DFT results

| Compound | Symmetry | Functional | Remark | Computed Eg [eV] | experimental value |
|---|---|---|---|---|---|
| CdSb2O4 | C2/m, #12 | r²SCAN+D4 | - | 2.8 | - |
| PaYO4 | P4/mmm, #123 | r²SCAN | - | 2.8 | - |
| IrZr2 | I4/mcm, #140 | PBE | - | 0.0 | band gap 0 eV (a metal, no gap) |
| GaRb3Te3 | C2/m, #12 | HSE06 | - | 2.5 | - |
| LaN | Imm2 | r²SCAN | - | 1.0 | - |
| LiCsO | P4/nmm, #129 | r²SCAN+rVV10 | - | 2.7 | - |
| O3-ScNaO2 | R-3m, #166 | HSE06 | - | 5.8 | - |
| MgSO4 | Pnma, #62 | HSE06 | - | 7.9 | - |
| CuLaS2 | R-3m, #166 | HSE06 | - | 3.3 | - |
| BiMgBaF | P4/nmm, #129 | r²SCAN | - | 1.4 | band gap 0.9 eV (LaOAgS-type (1111) tetragonal, powder, diffuse reflectance) |
| ThOSe | P4/nmm | HSE06 | - | 1.6 | band gap 1.65 eV (single crystal, single-crystal optical absorption) |
| Tm2LiAsS2 | P63/mmc, #194 | HSE06 | 4f levels left out | 0.9 | - |
| Y2CaO4 | Fd-3m, #227 | HSE06 | - | 5.8 | - |
| Li11Ta3O12F2 | P1 | r²SCAN+rVV10 | - | 4.6 | - |
| PbLiP3O9 | P-1, #2 | DD-r²SCANH with spin-orbit coupling | - | 7.4 | - |
| AuOF | P21/c, #14 | HSE06 | - | 2.4 | - |